| formula | space group | functional | volume per atom [Å^3/atom] | experimental value |
|---|---|---|---|---|
| Y$_2$ScLaO$_6$ | Cm | MACE-MPA-0+D3(BJ) (machine-learned potential) | 13.8 | - |
| zinc-blende CdS | - | GGA-PBE | 26.1 | volume 24.81 Å³/atom (diffraction) |
| HfZr2TiS6O2 | C2 | GGA-PBEsol | 21.3 | - |
| ZnCuH$_3$ | Pm$\bar{3}$m | GGA-PBE | 8.8 | - |
| Ag | Fm$\bar{3}$m | GGA-PBE | 18.0 | volume 17.05 Å³/atom (293 K, diffraction) |
| In$_2$PAs | R3m | GGA-PBE | 28.0 | - |
| Mg$_8$As$_4$BrCl$_3$ | R$\bar{3}$m | PBE+D3 | 22.0 | - |
| CoPtCu | P3m1 | GGA-PBEsol | 12.6 | - |